We ran HSE06 hybrid DFT on Ga1 Ge1 Mn1 (space group P4/nmm, No. 129) and found that its net magnetic moment is 1.25 μB per atom. Experimentally, Ga1 Ge1 Mn1 (P4/nmm) has a saturation moment per atom of 0.5533 μB (4.2 K, saturation magnetization).
We ran PBEsol+D3(BJ) on a zinc atom occupying a gallium lattice site (ZnGa) (site 1 of 5) in Al1 As1 Ga5 N5 (space group P3m1, No. 156) (on 1 of 20 sublattice sites) (remark: doubtful: it includes the strain energy of another functional's geometry) and found that its substitution energy is 0.55 eV.
When neutral hafnium on the iron site (HfFe) in Fe1 Hf2 Mn3 (space group R-3m, No. 166) (relative to the pure elements, supercell of 24 atoms) is calculated with DFT (PBEsol), the formation energy is 1.63 eV.
When Cd25 Fe2 S27 (space group I4mm, No. 107) (middle pair) is calculated with r2SCAN meta-GGA (remark: doubtful: the moment doesn't fit the electron count, so bands are partly filled on this k-mesh), the net spin moment of the cell is 8.248 μB and the largest spin moment on one atom is 3.568 μB.
We ran PBEsol+SOC on Nb1 W1 (space group Fd-3m, No. 227) and found that its density of states within about 0.2 eV of the Fermi level is 0.618 states/eV per atom and its mean Fermi velocity is 7.473 10⁵ m/s.
We ran DFT-LDA on bcc Cr and found that its density of states within about 0.4 eV of the Fermi level is 0.772 states/eV per atom.
When Be1 Na1 P1(100) (space group P4/nmm, No. 129) (9.4 Å thick) is calculated with WC (remark: doubtful: it includes the strain energy of another functional's geometry), the surface energy is 0.63 J/m².
When neutral magnesium on the strontium site (MgSr) in Ag1 Al2 Mg1 Sr1 (space group Imm2, No. 44) (periodic cell with 25 atoms) is calculated with r2SCAN meta-GGA, the mean outward shift of the defect site's first shell of neighbours is -0.027 Å and the largest shift of a host atom is 0.118 Å.
We ran PET-OMat-S (machine-learned potential) on the (11-20) surface of Pt7Ni2 (space group P-31m) (4.7 Å film) and found that its surface energy is 1.78 J/m².
We ran DFT (PBEsol) on a neutral Se vacancy in La2Ta2O5Se2 (space group I4/mmm) (33-atom cell) and found that its density of states within about 0.4 eV of the Fermi level is 0.336 states/eV per atom.
We ran SOGGA on a neutral missing gallium atom (VGa) (site 1 of 3) in Ba2 Ga4 Sn1 Zn3 (space group P-4m2, No. 115) (periodic cell with 30 atoms) and found that its density of states within about 0.4 eV of the Fermi level is 0.378 states/eV per atom.
We ran DFT (PBEsol) on neutral indium on the antimony site (InSb) in ordered InP0.25As0.25Sb0.5 (space group P-4m2, No. 115) (periodic cell with 32 atoms) and found that its computed gap between filled and empty levels is 0.000 eV.